Ti2TaNbCo8 (R3m) by PET-OMat-S (machine-learned potential) => volume 12.4 Å³ per atom
GeTiO4 (F-43m), -3% biaxial strain in the (001) plane by DFT (LDA) => calculated band gap 4.05 eV
In₇P₄As₃ (Cm), +2.4% biaxial strain in the (001) plane by GFN1-xTB (tight binding) => energy relative to the unstrained cell 9.404 meV/atom, mean in-plane stress, positive in tension 2.315 GPa
ordered W₀.₂₅Mo₀.₇₅S₂ (Pmm2), +1.5% biaxial strain in the (010) plane, other dimensions held by r²SCAN+D3(BJ) => mean distance to the nearest neighbour 2.411 Å, shortest distance from W to its first shell of neighbours 2.406 Å, longest distance from W to its first shell of neighbours 2.414 Å
Pb₃Tl₂O₅F₂ (I4/mmm) by DFT (r2SCAN) => calculated band gap 0.58 eV
CaCo₂O₄ (C2/c) by DFT-PBE (remark: not the ground state) => density 4.739 g/cm³, mean distance to the nearest neighbour 1.906 Å, lattice constant a 7.657 Å, lattice constant b 9.659 Å, lattice constant c 5.543 Å, β of the conventional cell 130.6 °
Sn2Si2CGe3 (R3m), -1% biaxial strain in the (0001) plane by DFT-PBEsol => lattice constant a 3.871 Å, lattice constant c 39.07 Å, density 5.144 g/cm³, mean distance to the nearest neighbour 2.290 Å, shortest distance from Ge to its first shell of neighbours 2.378 Å, longest distance from Ge to its first shell of neighbours 2.630 Å
Li₂AuAgSn₂ (P6̄m2) by DFT (LDA) => volume 18.4 Å³ per atom
Pb3Zr2O7 (I4/mmm), at 3 GPa by hybrid DFT (HSE06) => calculated smallest direct gap 3.040 eV
MnCoPd3Ni3 (P-4m2) by DFT-PBEsol => density of states within about 0.2 eV of the Fermi level 1.107 states/eV per atom, spin polarisation near the Fermi level -66.38 %, largest spin moment on one atom 3.814 μB
ordered GaP₀.₂₅As₀.₇₅ (Pc) by PBE0 => calculated smallest direct gap 2.429 eV [expt.: GaP0.25As0.75 (alloy, F-43m): band gap 1.72 eV (film, photoluminescence)]
ZrTi₂N₃ (P3̄m1) by PET-OMAD-S (machine-learned potential) => volume 10.1 Å³ per atom
LiVTaO₄ (P4₃22) by PBE+U => lattice constant a 6.155 Å, lattice constant c 8.727 Å
ordered AlP₀.₅As₀.₅ (R3m) by PET-MAD-S 1.6 (machine-learned potential) => volume 21.7 Å³ per atom
WO₃ (P4/nmm), +0.8% biaxial strain in the (001) plane by PET-MAD-S 1.6 (machine-learned potential) (remark: without LO-TO splitting) => highest zone-center phonon frequency 993 cm⁻¹
InGaAlP3 (P3m1), +3% shear strain between [0001] and [11-20] by DFT (r2SCAN) => energy relative to the unstrained cell 2.497 meV/atom, shear stress 1.202 GPa
Ta5Nb5Si6 (I-4), +0.8% biaxial strain in the (001) plane by DFT-PBE => strain normal to the (001) plane -0.578 %
ScGa2AlO6 (Cm), +1.5% biaxial strain in the (100) plane by DFT-PBE => volume 11.0 Å³ per atom
Au2In (P63/mmc) by PW91 => density of states within about 0.2 eV of the Fermi level 0.286 states/eV per atom
ordered Sn₀.₇₅Si₀.₂₅C (P4̄3m), +1.5% biaxial strain in the (001) plane, other dimensions held by DFT-PBE => calculated smallest direct gap 1.450 eV
Co₄TiAl₃ (Im3̄m), on the lattice of Co4Al3Fe by PW91 => net magnetic moment 0.00 μB per atom
WMo3 (C2/m), -1.5% biaxial strain in the (010) plane, other dimensions held by DFT (r2SCAN) => mean distance to the nearest neighbour 2.695 Å, shortest distance from Mo to its first shell of neighbours 2.695 Å, longest distance from Mo to its first shell of neighbours 2.723 Å
CrRuCN (R3m) by SevenNet-0 (machine-learned potential) (remark: doubtful: it relaxed to a cell whose proportions differ from the given one's by over 8%; without LO-TO splitting) => highest zone-center phonon frequency 761 cm⁻¹
MoReS₃Se (P3m1), +3.6% biaxial strain in the (0001) plane by DFT (r2SCAN) => largest spin moment on one atom 0.712 μB